DFT results

Within r²SCAN, BiO3Sc (I4/mcm, #140) is found to have an atomic volume of 13.0 A^3/atom. When BiO3Sc (C2) is measured, the volume is 13.73 Å³/atom (diffraction).

Within WC, marcasite-type FeSe2 (Pnnm) is found to have an atomic volume of 16.4 A^3/atom. Measurements on it find a volume of 16.61 Å³/atom (diffraction).

As2GaIn2N (Imm2, #44) (ε_biax = +2.4% in the (010) plane) was studied in GGA-PBE, where its atomic volume equals 23.2 A^3/atom.

AgCoCu2 (R3m, #160) was studied in SevenNet-l3i5 (machine-learned potential), where its atomic volume equals 13.4 A^3/atom.

Within GGA-PBEsol, MgTa2O6 (P-421m) is found to have an atomic volume of 11.5 A^3/atom. In the lab, MgTa2O6 (P42/mnm) shows a volume of 11.38 Å³/atom (diffraction).

Within CHGNet 0.3.0 (machine-learned potential), ScInO3 (P63/mmc) (-3% biaxial strain in the (10-10) plane) is found to have an atomic volume of 12.9 A^3/atom.

Within SevenNet-l3i5 (machine-learned potential), Bi2LuO6Y (P3m1, #156) is found to have an atomic volume of 14.6 A^3/atom.

CaS8Ti4 (R-3m, #166) (-2% strain applied along the [11-20] axis) was studied in PET-OMat-S (machine-learned potential), where its atomic volume equals 21.1 A^3/atom.

Within rev-vdW-DF2, SSe2TeW2 (Cm, #8) is found to have an atomic volume of 21.3 A^3/atom.

Within SevenNet-0 (machine-learned potential), CdSnSSe (P4/mmm) (at 4 GPa) is found to have an atomic volume of 22.9 A^3/atom.

Within PET-OMat-S (machine-learned potential), Hf2O8SnZr (Cmmm, #65) (at p = 3 GPa) is found to have an atomic volume of 12.6 A^3/atom.

Pt3PdSi4 (Pm) (-1% uniaxial strain along [100]) was studied in SevenNet-0 (machine-learned potential), where its atomic volume equals 15.3 A^3/atom.

Within PBE+D3(BJ), Ga2B3N4As (R3m) (-1.2% biaxial strain in the (0001) plane) is found to have an atomic volume of 9.2 A^3/atom.

alpha-O4TeV (P21/c, #14) was studied in GGA-PBE, where its atomic volume equals 13.1 A^3/atom. Experiment gives it a volume of 13.41 Å³/atom (diffraction).

Within GGA-PBEsol, Pt3NiGe2Si2 (Pm) (-3% biaxial strain in the (001) plane) is found to have an atomic volume of 14.3 A^3/atom.

MgPb3Te6Zn2 (P3m1, #156) was studied in PET-OMat-S (machine-learned potential), where its atomic volume equals 38.3 A^3/atom.